{"formula": "monoclinic BiMgAsO₄", "sg": "Cm", "xc": "HSE06 hybrid DFT", "calculated band gap [eV]": 3.60}
{"formula": "orthorhombic Ca₄SeTe₃", "sg": "Cmmm", "xc": "DFT-LDA", "remark": "doubtful", "static dielectric constant": 12.8}
{"formula": "cubic InFe₂Re", "sg": "Fm-3m", "xc": "PBEsol+SOC", "net magnetic moment [μB per atom]": 0.54}
{"formula": "RhZnCu4", "sg": "F-43m", "xc": "r2SCAN meta-GGA", "density [g/cm³]": 9.435, "mean distance to the nearest neighbour [Å]": 2.495, "lattice constant a [Å]": 6.675, "mean distance from the Zn site to its 16 nearest neighbours [Å]": 2.798}
{"formula": "SrCaBi4O8", "sg": "Cm", "xc": "r2SCAN+D3(BJ)", "formation energy [eV per atom]": -1.88}
{"formula": "tetragonal Y₂La₃Ag", "sg": "P4/mmm", "xc": "SevenNet-0 (machine-learned potential)", "remark": "without LO-TO splitting", "highest zone-center phonon frequency [cm⁻¹]": 99}
{"formula": "scheelite-type WBaO₄", "case": "ε_biax = -3% in the (001) plane, all other strains zero", "xc": "r2SCAN meta-GGA", "lowest optical phonon at the zone centre (negative if imaginary) [cm⁻¹]": 55.93, "mean electronic relative permittivity": 3.403, "long-wavelength refractive index (mean over directions)": 1.845, "birefringence (extraordinary less ordinary index)": 0.007, "experiment": "unstrained WBaO4 (tetragonal, I41/a): refractive index = 1.84 (at 1064 nm)"}
{"formula": "TaNbMn", "sg": "Imma", "xc": "HISS", "remark": "doubtful: the cell isn't fully relaxed", "lowest optical phonon at the zone centre (negative if imaginary) [cm⁻¹]": 100.0}
{"formula": "trigonal Si₆GeC₅", "sg": "P31m", "case": "applied [1-100]–[0001] shear of +3%", "xc": "B1WC", "calculated band gap [eV]": 2.30}
{"formula": "rhombohedral Ca₂RbO₆At", "sg": "R-3", "xc": "EV93", "mean electronic relative permittivity": 3.350, "long-wavelength refractive index (mean over directions)": 1.830}
{"formula": "Be4Se3O", "sg": "P-43m", "xc": "r2SCAN+D4", "static dielectric constant": 9.6}
{"formula": "orthorhombic Cu₄CdCaO₆", "sg": "Pmm2", "xc": "r2SCAN meta-GGA", "volume [Å³ per atom]": 12.0}
{"formula": "CsRb2Au3Sb2", "sg": "R-3m", "xc": "HSE06 hybrid DFT", "calculated smallest direct gap [eV]": 1.651, "hole mass (harmonic mean over directions) [m_e]": 0.468}
{"formula": "monoclinic Ga₂HgS₂Se₂", "sg": "C2", "xc": "r2SCAN meta-GGA", "mean electron effective mass [electron masses]": 0.17}
{"formula": "Heusler AlPd₂Zr", "sg": "Fm-3m", "case": "(001) biaxial strain, ε = +3%", "xc": "MACE-MPA-0 (machine-learned potential)", "energy relative to the unstrained cell [meV/atom]": 5.125, "mean in-plane stress, positive in tension [GPa]": 2.063}
{"formula": "trigonal CuPtSb₂", "sg": "P-3m1", "xc": "DFT (PBEsol)", "volume [Å³ per atom]": 19.8}
{"formula": "cubic Al₂CuRu", "sg": "Fm-3m", "xc": "PET-OMat-S (machine-learned potential)", "bulk modulus [GPa]": 159}
{"formula": "LaYV2O8", "sg": "I-4m2", "case": "at 6 GPa", "xc": "r2SCAN meta-GGA", "lowest optical phonon at the zone centre (negative if imaginary) [cm⁻¹]": -30.17, "mean electronic relative permittivity": 4.035, "long-wavelength refractive index (mean over directions)": 2.009, "birefringence (extraordinary less ordinary index)": 0.184}
{"formula": "rhombohedral IrCoF₆", "sg": "R-3", "case": "pressurized to 3 GPa", "xc": "r2SCAN+rVV10", "volume [Å³ per atom]": 11.2}
{"formula": "orthorhombic Zn₂SeTe", "sg": "Pmc2₁", "xc": "Stillinger-Weber (force field)", "shear modulus (Hill average) [GPa]": 31.77, "Young's modulus (Hill average) [GPa]": 83.43, "Poisson's ratio (Hill average)": 0.313, "longitudinal speed of sound in a polycrystal [km/s]": 4.621, "transverse speed of sound in a polycrystal [km/s]": 2.411, "elastic Debye temperature [K]": 272.4}
{"formula": "Zr4RhCu", "sg": "Cmmm", "xc": "DFT-LDA", "volume [Å³ per atom]": 18.2}
{"formula": "orthorhombic Ru₃WTa", "sg": "Cmcm", "xc": "HSE06 hybrid DFT", "density of states within about 0.2 eV of the Fermi level [states/eV per atom]": 0.352}
{"formula": "orthorhombic SnHfO₄", "sg": "Cmmm", "xc": "DFT (PBEsol)", "volume [Å³ per atom]": 12.3}
{"formula": "rhombohedral AlScN₂", "sg": "R-3m", "case": "pressurized to 4 GPa", "xc": "DFT (PBEsol)", "remark": "without LO-TO splitting", "highest zone-center phonon frequency [cm⁻¹]": 695}
{"formula": "triclinic Cd₂Zn₂MgTe₅", "sg": "P1", "xc": "r2SCAN meta-GGA", "mean electron effective mass [electron masses]": 0.13}
{"formula": "rhombohedral BiLi₂CsBr₆", "sg": "R-3", "xc": "r2SCAN meta-GGA", "lattice constant a [Å]": 7.014, "lattice constant c [Å]": 26.30, "density [g/cm³]": 3.714, "mean distance to the nearest neighbour [Å]": 2.845}
{"formula": "monoclinic Pt₂TaSeS₄Te", "sg": "Cm", "xc": "HSE06+D3(BJ)", "formation energy [eV per atom]": -0.59}
{"formula": "hexagonal Zn₆AgPt", "sg": "P-6m2", "xc": "r2SCAN meta-GGA", "density of states within about 0.2 eV of the Fermi level [states/eV per atom]": 0.278}
{"formula": "monoclinic La₄Se₃OAt₄", "sg": "Cm", "xc": "HSE06+D3(BJ)", "calculated band gap [eV]": 2.70}
{"formula": "tetragonal Au₄Pd₄Ge", "sg": "I4/mmm", "xc": "PET-OMat-S (machine-learned potential)", "formation energy [eV per atom]": -0.14}
{"formula": "HfO2", "sg": "Pbca", "xc": "r2SCAN+SOC", "volume [Å³ per atom]": 13.0, "experiment": "volume = 11.04 Å³/atom (diffraction)"}
{"formula": "trigonal MgSb₂O₆", "sg": "P-31m", "xc": "SevenNet-0 (machine-learned potential)", "bulk modulus [GPa]": 106}